DFT results

| Compound | Space group | Case | Functional | Remark | Result | experimental value |
|---|---|---|---|---|---|---|
| CaMnFeSi2 | I-4m2 | Cr at the Fe position, sublattice concentration 1/5 | HISS | - | density of states within about 0.4 eV of the Fermi energy 0.357 states/eV per atom; spin polarization near the Fermi level 1.98 %; net magnetic moment of the simulation cell (spin only) 31.43 μB; largest atomic spin magnetic moment 3.811 μB | - |
| filled skutterudite ThPt4Ge12 | - | Au at the Pt position, sublattice concentration 1/8 | r²SCAN | - | a-axis length 8.644 Å; avg. dopant–NN distance (6 neighbors) 2.561 Å; change in average atomic volume 0.570 % | - |
| Ti2Mo2Ru | I4/mmm | (110) surface, 6.5 Å film | PBEsol | - | density of states within about 0.2 eV of the Fermi energy 0.901 states/eV per atom | - |
| Ge2ZrTiO6 | R3m | Li substituting for Ge (site 2 of 2), 1 in 6 | MACE-MPA-0 (machine-learned potential) | - | substitutional energy -1.24 eV | - |
| Eu2PBr | R-3m | - | PBEsol | - | average volume per atom 26.8 Å^3/atom | volume = 30.39 Å³/atom (diffraction) |
| RhPd3 | I4/mmm | (100) surface, 3.9 Å film | HSE12s | - | net magnetization 0.77 Bohr magnetons per atom | - |
| SrAg2Zn(11-20) slab | R3m | film 4.5 angstroms in thickness | rev-vdW-DF2 | - | WF 3.69 eV | - |
| CoO (cobalt(II) oxide) | P63mc | (11-20) face, film 8.6 angstroms in thickness | PBEsol | not the ground state | mean nearest-neighbor separation 1.833 Å; distance between the top and bottom atomic planes of the slab 7.056 Å; minimum atomic pair distance r_min 1.790 Å | - |
| HfMo2Ga2 | - | thin (100)-oriented layer, slab thickness of about 10 Å, surface indexed in the ordered cell | PBEsol | - | density of states within about 0.2 eV of the Fermi energy 0.721 states/eV per atom | - |
| Ti4C3Bi | P63/mmc | N at the C position (site 1 of 2), x_N = 16.7% | r²SCAN | - | density of states within about 0.4 eV of the Fermi energy 0.497 states/eV per atom | - |
| Ti5V7 | P-3m1 | - | r²SCAN | - | heat of formation 0.12 eV per atom | - |
| Cd3HgTe4 | I-42m | Se at the Te position, sublattice concentration 1/16 | MACE-MPA-0 (machine-learned potential) | - | substitutional energy -0.16 eV | - |
| delafossite CuInO2 | R-3m | Ru substituting for In, 1 in 7 | LAK | - | net magnetic moment of the simulation cell (spin only) 1 μB; largest atomic spin magnetic moment 0.859 μB | - |
| Ca3Mg4La(110) slab | P4/mmm | film 11.1 angstroms in thickness | r²SCAN | - | mean nearest-neighbor separation 3.344 Å; distance between the top and bottom atomic planes of the slab 8.885 Å; minimum atomic pair distance r_min 3.320 Å | - |
| CuZn2WO6 | P1 | neutral O vacancy (site 1 of 6), 30-atom supercell, elemental reference states | HSE06 | doubtful: it includes the strain energy of another functional's geometry | formation energy E_f 4.15 eV | - |
| Cu2HgSiS2Se2(110) slab | Fmm2 | film 13.9 angstroms in thickness | r²SCAN | - | mean nearest-neighbor separation 2.279 Å; distance between the top and bottom atomic planes of the slab 13.70 Å; minimum atomic pair distance r_min 2.051 Å | - |
| Sc6IrTeSe | P-62c | - | PBEsol | - | density of states within about 0.4 eV of the Fermi energy 1.024 states/eV per atom; Sc6IrTe2–Sc6IrSe2 mixing energy (P-62m endmembers as reference) 10.91 meV atom⁻¹ | - |
| Y2Pd2Au(100) slab | P4/mbm | film 11.1 angstroms in thickness | PBEsol | - | surface energy γ 1.40 J m⁻² | - |
| Zr3S5Te | - | Sb at the S position (site 1 of 2) in a sheet, sublattice concentration 1/20 | r²SCAN | - | a-axis length 6.487 Å; distance between the outermost atomic planes 3.854 Å; avg. dopant–NN distance (3 neighbors) 2.936 Å; ΔA_atom/A_atom -0.018 % | - |
| Y3Fe4Si4 | I-43m | neutral Y vacancy, 33-atom cell, from the pure elements | PET-OMat-S (machine-learned potential) | - | formation energy E_f 3.29 eV | - |
| PdZn3(100) slab | I4/mmm | film 3.8 angstroms in thickness | HSE06 | doubtful: it includes the strain energy of another functional's geometry | surface energy γ 1.11 J m⁻² | - |
| delta-Ni5Ga3 | - | - | PBEsol | - | density of states within about 0.4 eV of the Fermi energy 0.466 states/eV per atom | - |
| CaIrFeGe2 | I-4m2 | (100) surface, 4.1 Å film | r²SCAN | - | density of states within about 0.2 eV of the Fermi energy 0.452 states/eV per atom; spin polarization near the Fermi level -11.14 %; largest atomic spin magnetic moment 2.792 μB | - |
| H3SBr | R3m | - | PBEsol+D3 | doubtful: it relaxed to a cell whose proportions differ from the given one's by over 8% | modulus of rigidity (Hill average) 11.55 GPa; E_VRH 30.26 GPa; elastic constant C11 62.17 GPa; elastic constant C12 20.56 GPa; elastic constant C13 19.75 GPa; elastic constant C33 23.94 GPa | - |
| Ir2NiCu2Al3 | Cmm2 | - | BLYP | - | density of states within about 0.4 eV of the Fermi energy 0.515 states/eV per atom | - |
| Mn4C | Pm-3m | - | PBEsol+DMFT | - | largest paramagnetic-state d-shell local moment at long times 3.796 μB; highest instantaneous on-site magnetic moment of the d electrons 3.916 μB | - |
| HfTiMnRh(110) slab | P4mm | film 4.4 angstroms in thickness | r²SCAN | doubtful | mean nearest-neighbor separation 2.570 Å; distance between the top and bottom atomic planes of the slab 2.462 Å; minimum atomic pair distance r_min 2.508 Å | - |
| ZrSe3 | P21/m | Ni substituting for Se (site 2 of 3), 1 in 24 | LDA | - | computed electronic gap between occupied and empty levels 0.024 eV | - |
| CaBi2SnO6 | R3 | Ga at the Sn position, sublattice concentration 1/4 | HSE06 | - | computed largest gap near EF 3.721 eV; computed electronic gap between occupied and empty levels 0.148 eV; net magnetic moment of the simulation cell (spin only) 1 μB; largest atomic spin magnetic moment 0.191 μB | - |
| La2Rh2Pd(100) slab | P4/mbm | film 11.0 angstroms in thickness | optB86b-vdW | doubtful: it includes the strain energy of another functional's geometry | surface energy γ 1.34 J m⁻² | - |
| Cd4ZnS5 | - | (010) film, about 10 Å thick ({110} on the underlying cubic axes), with O for the outermost S | PBEsol | - | valence band maximum below the vacuum level 5.46 eV | - |
| Zr2TiSe3Te3 | P3m1 | As at the Se position (site 3 of 3), sublattice concentration 1/12 | SOGGA | - | density of states within about 0.4 eV of the Fermi energy 0.328 states/eV per atom | - |